Simulation summary

DFT-r2SCAN gives hexagonal BaPtGa (No. 194) (fixed SrPtGa cell) a c-axis resistivity–mean free path product of 16.91 10⁻¹⁶ Ω m².

rigid-ion Morse (force field) predicts that MnSiO3 (R-3) (+0.8% biaxial strain in the (0001) plane) has a cell volume per atom of 10.0 Å³ per atom. In the lab, unstrained MnSiO3 (P-1) shows a volume of 11.60 Å³/atom (diffraction).

DFT-HSE06 predicts that monoclinic YNbO$_4$ (No. 13) (at a pressure of 2.5 GPa) has a calculated electronic band gap of 4.99 eV. As measured, YNbO4 (C2/c) has an optical gap of 4.4 eV (at an unstated temperature, from Tauc plots of transmittance, on a single crystal).

DFT-HSE06 gives rhombohedral SrPbO$_3$ (No. 148) a calculated minimum direct band gap of 3.100 eV. Measurements on SrPbO3 (Pnma) find a band gap of 1.76 eV (optical).